DFT results

PET-OMat-S (machine-learned potential) predicts that Sc4CSeS2 [P-1, no. 2] ((001) in-plane biaxial strain of -2.4%) has an elastic strain energy of 12.65 meV atom⁻¹ and a mean biaxial stress (tension positive) of -5.084 GPa.

rev-vdW-DF2 predicts that Li2TiCl6 [P-31m] has a volume of 21.0 Å³/atom.

r2SCAN meta-GGA gives BaSr2Sc2O6 [I4/mmm] an effective mass of electrons of 1.06 m_e.

LDA (VWN) predicts that HfZr4Zn [P4/mmm] has an average DOS within approximately ±0.2 eV of the Fermi level of 1.337 states/eV per atom.

AK13 gives In5AlAs2P4 [P1, no. 1] a calculated VBM–CBM gap of 1.77 eV.

DFT-LDA gives Cs2SnF2Br4 [C2/m, no. 12] (remark: doubtful: it includes the strain energy of another functional's geometry) a ΔH_f of -1.97 eV per atom.

r²SCAN+D3(BJ) predicts that C6H5NO3 [P2_1/m, no. 11] (P = 2 GPa) has a volume of 8.7 Å³/atom. Experiment gives C6H5NO3 (P21/m) at ambient pressure a volume of 9.91 Å³/atom (125 K, diffraction).

DFT (PBEsol) predicts that Lu5TiZn6 [Immm, no. 71] has a volume of 19.2 Å³/atom.

DFT-LDA predicts that Bi3SbSeTe5 [R3m, no. 160] has a calculated VBM–CBM gap of 0.40 eV.

DFT (PBEsol) gives CuSnO3 [R-3] a volume of 11.3 Å³/atom.

revPBE0 gives Mg2CdSe3 [C2/m, no. 12] a calculated lowest direct band-gap energy E_dir of 2.433 eV.

BLYP predicts that In4B2Sb3As3 [P-4m2] has a volume of 28.8 Å³/atom.

HSE06 hybrid DFT predicts that Ag4SbBi [F-43m, no. 216] (remark: without LO-TO splitting) has a highest phonon wavenumber at q = 0 (without LO–TO splitting) of 204 cm-1.

DFT (PBEsol) predicts that GdCo2Ge2 [I4/mmm, no. 139] has an average DOS within approximately ±0.4 eV of the Fermi level of 0.726 states/eV per atom and a largest local magnetic moment (spin contribution) of 7.031 Bohr magnetons.

DFT-LDA gives Ge2SnSSe2 [C2, no. 5] (50% unlike-species pairs, C2 ordering) (remark: doubtful: it relaxed to a cell whose proportions differ from the given one's by over 8%) an energy per atom referenced to the Imm2 atomic arrangement of -2.011 meV atom⁻¹.

rVV10 predicts that ErSBr [Pmmn, no. 59] has a softest optical mode frequency at q = 0 (negative if unstable) of 31.54 cm-1.